First-principles data

[r2SCAN+rVV10] Li₂PtP₂ (P2₁/c): ΔE_f = -0.8 eV per atom
[r2SCAN+rVV10] Sc₂PS (R-3m): ΔE_f = -2.0 eV per atom
[r2SCAN+D4] Sc(SCN)2Cl (C2/m): ΔE_f = -0.7 eV per atom
[r2SCAN] TiO(OH)2 (Pbam): ΔE_f = -2.1 eV per atom
[r2SCAN] KTcO₃ (Pm-3m): ΔE_f = -1.8 eV per atom
[r2SCAN] hafnium oxysulfide (HfOS) (P2₁3): ΔE_f = -2.8 eV per atom
[r2SCAN+rVV10] Na₃AgSn (R3m): ΔE_f = -0.1 eV per atom
[r2SCAN+rVV10] TaO₂(ClO₂) (P2₁): ΔE_f = -1.6 eV per atom
[r2SCANh] CaY₂H₄O₂ (Imm2): ΔE_f = -1.8 eV per atom
[PBEsol] Mg₂PtCd (Fm-3m): ΔE_f = -0.5 eV per atom
[r2SCAN] YAl₂Si₂ (P-3m1): ΔE_f = -0.4 eV per atom
[r2SCAN+rVV10] simple cubic barium bismuthate: ΔE_f = -2.0 eV per atom
[r2SCAN] PbInNbS₂ (Amm2): ΔE_f = -0.8 eV per atom
[r2SCAN] NbMo₅ (Cmmm): ΔE_f = 0.0 eV per atom
[r2SCAN] ZnNbVO6 (Cm): ΔE_f = -2.4 eV per atom
[r2SCAN+rVV10] Cd₂Cl₃ (C2/m): ΔE_f = -1.2 eV per atom
[r2SCAN+rVV10] RbKSe (P-62m): ΔE_f = -1.2 eV per atom
[r2SCAN] Rb₂BiF₅ (P4/mmm): ΔE_f = -2.7 eV per atom
[r2SCAN] melilite-type Y₂Be₂SiO₇: ΔE_f = -3.4 eV per atom
[r2SCAN] Ni3Sn-type LaAl3 (P63/mmc): ΔE_f = -0.5 eV per atom [measured: formation enthalpy = -176 kJ/mol, or -0.456 eV/atom (powder, direct calorimetry)]
[r2SCAN+rVV10] KP2 (Cmcm): ΔE_f = -0.4 eV per atom
[r2SCAN+rVV10] YZn6Ga2 (P4/mmm): ΔE_f = -0.3 eV per atom
[r2SCAN+rVV10] Mn₂Ga₂S₅ (P-3m1): ΔE_f = -0.9 eV per atom
[r2SCAN] HgAs₂O₆ (P-31m): ΔE_f = -1.1 eV per atom